Computed values

HSE06 gives Hf₄TiV in Amm2 a computed band gap of 0.00 eV.
mBEEF gives gamma-MnS in P63mc (at 0.5 GPa) (remark: not the ground state) a computed band gap of 1.05 eV.
HSE06 gives ordered Cu₂Cd₀.₅Hg₀.₅Cl₄ in Amm2 (cell parameters taken from Cu₄CdHgBr₈) a computed band gap of 1.96 eV.
HSE06 gives BaZrTiO5 in C2/c (on the lattice of BaZrGeO5) a computed band gap of 5.25 eV.
GLLB-SC gives BeCdZnSe3 in Imm2 a computed band gap of 2.47 eV.
mBJ predicts that Bi2TeO6 in Aea2 has a computed band gap of 2.47 eV.
HSE06 predicts that Ru₂Ni₃Ag₃ in Pmm2 has a computed band gap of 0.00 eV.
DD-r2SCANH gives TlAg₂BiCl₆ in R3̄ a computed band gap of 4.97 eV.
HISS gives Sc₂PtCu₂ in I4/mmm a computed band gap of 0.00 eV.
rVV10 gives RhC₆N₆H₃ in P3̄1m (-2.4% equibiaxial strain in (0001)) a computed band gap of 5.06 eV.
r2SCAN+SOC predicts that SnGe₅ in P2₁/m has a computed band gap of 0.00 eV.
r2SCAN+rVV10 gives strontium orthostannate in P2₁/c (+1.6% strain along [010], no Poisson relaxation) a computed band gap of 2.90 eV. In the lab, unstrained Sr2SnO4 (Cmce) shows an optical gap of 4.6 eV (roughly, at an unstated temperature, by optical absorption).
PBE0 gives CuGeF4 in C2/c a computed band gap of 3.54 eV.
r2SCAN+rVV10 predicts that Pb7S5Se2 in C2/m has a computed band gap of 0.63 eV.
PBEsol predicts that platinum pernitride in Pa3̄ (ε_[001] = +0.5%, uniaxial) has a computed band gap of 1.57 eV.
HSE06 gives HfZr₇C₄P in R3m a computed band gap of 0.00 eV.
HSE06 predicts that InAl₂BSb₄ in P4̄m2 has a computed band gap of 0.45 eV.
DD-r2SCANH predicts that XeF4 in I4/m (at 8 GPa) has a computed band gap of 6.53 eV.
HSE06 predicts that VPbO2 in R-3m has a computed band gap of 0.00 eV.
LDA predicts that Nb₆V in C2/m has a computed band gap of 0.00 eV.
rev-vdW-DF2 predicts that PdAu₂F₅ in C2/m has a computed band gap of 0.00 eV.
r2SCAN gives NbW₄CrN₆ in P6̄m2 (↑↓↑↓ spin stacking of (101̄0) planes) a computed band gap of 0.00 eV.
CAM-B3LYP predicts that ordered Sr₃Si₀.₇₅Ge₀.₂₅O in Pm (ε_[001] = -3%, uniaxial) has a computed band gap of 3.04 eV.
r2SCAN predicts that AuAl in P2₁/m has a computed band gap of 0.00 eV. Measurements on it find a band gap of 0 eV (monoclinic B31, metallic, no gap).